In experiments on YbB6 (Pm-3m), a = 4.147 Å (single crystal, nominal composition, not analysed). When YbB6 (ytterbium hexaboride) (space group Pm-3m, #221) is calculated with vdW-DF3-opt2, the length of lattice vector a is 4.102 Å.
Measurements on RhGa3 (P42/mnm) find a = 6.481, c = 6.527 Å (powder XRD). We ran AM05 on RhGa3 (space group P42/mnm) and found that its length of lattice vector a is 6.460 Å and its lattice constant c is 6.535 Å.
Experiment gives Mg2Pb (Fm-3m) a = 6.836 Å (antifluorite, 298 K). When antifluorite dimagnesium plumbide is calculated with vdW-DF-cx, the length of lattice vector a is 6.858 Å.
Experiment gives Fe2As (P4/nmm) a = 3.63, c = 5.97 Å (Cu2Sb type). We ran r²SCAN+D3 on Fe2As (diiron arsenide) (space group P4/nmm, #129) and found that its length of lattice vector a is 3.800 Å and its lattice constant c is 5.695 Å.
As measured, NdB6 (Pm-3m) has a = 4.126 Å (CaB6 type, single crystal, X-ray diffraction). When NdB6 (neodymium hexaboride) (space group Pm-3m, #221) is calculated with DFT-PBE, the length of lattice vector a is 4.135 Å.
When ErBiW2O9 (Pnma) is measured, a = 32.112, b = 5.64, c = 3.958 Å (293 K, diffraction, on the paper's own axes). We ran DFT-HSE06 on ErBiW2O9 (space group Pnma) and found that its length of lattice vector a is 31.971 Å, its cell length b is 5.631 Å and its lattice constant c is 3.929 Å.
In experiments on NdTe2 (P4/nmm), a = 4.377, c = 9.06 Å (Cu2Sb type). When NdTe2 (neodymium ditelluride) (space group P4/nmm, #129) is calculated with BLYP, the length of lattice vector a is 4.629 Å and the lattice constant c is 9.360 Å.
Measurements on OsSb2 (Pnnm) find a = 5.941, b = 6.687, c = 3.211 Å (diffraction, on the paper's own axes). When marcasite-type osmium diantimonide is calculated with B3LYP, the length of lattice vector a is 6.010 Å, the cell length b is 6.795 Å and the lattice constant c is 3.298 Å.